r2SCAN run on Ga5Y3O12 in Ia-3d finished: longitudinal speed of sound = 7.15 km/s, transverse speed of sound = 3.94 km/s, Debye temperature = 578 K [measured: Debye temperature = 585 K (garnet, from elastic constants)]
PBEsol run on LuFe2O4 in R-3m finished: longitudinal speed of sound = 5.80 km/s, transverse speed of sound = 2.81 km/s, Debye temperature = 413 K
optB86b-vdW run on Ir2EuSi2 in I4/mmm finished: longitudinal speed of sound = 4.94 km/s, transverse speed of sound = 2.94 km/s, Debye temperature = 375 K [measured: Debye temperature = 270 K (single crystal, calorimetric, low-temperature specific heat)]
AM05 run on Ca2CuO3 in Immm finished: longitudinal speed of sound = 6.92 km/s, transverse speed of sound = 3.91 km/s, Debye temperature = 549 K [measured: Debye temperature = 513 K (polycrystal, calorimetric, heat capacity fit)]